Calculations on Mg$_2$Sr$_3$BaAs$_4$ [Cm, no. 8] (+1.5% [001] uniaxial strain) with DD-r2SCANH yield a computed direct gap E$_g$,dir of 2.000 eV.
With DD-r2SCANH, we obtain for Au$_2$S [Pn$\bar{3}$m, no. 224] a computed direct gap E$_g$,dir of 3.255 eV.
Calculations on AlNH$_2$ [Cm, no. 8] with PBEsol+D3 yield a computed direct gap E$_g$,dir of 3.782 eV.
Calculations on In$_4$PAs$_3$ [P$\bar{4}$m2, no. 115] with revM06 yield a computed direct gap E$_g$,dir of 1.828 eV.
With DFT (r2SCAN), we obtain for AuAg$_3$Se$_2$ [R32, no. 155] a computed direct gap E$_g$,dir of 1.507 eV. Measurements on AuAg3Se2 (I4132) find a band gap of 0.9 eV (powder, diffuse reflectance).
Calculations on zincblende SiGe with AM05 yield a computed direct gap E$_g$,dir of 1.596 eV.
With vdW-DF3-opt2, we obtain for SnHfO$_4$ [I$\bar{4}$m2, no. 119] a computed direct gap E$_g$,dir of 3.231 eV.
With DD-PBE0, we obtain for C$_2$BrNO [P$\bar{1}$, no. 2] a computed direct gap E$_g$,dir of 6.957 eV.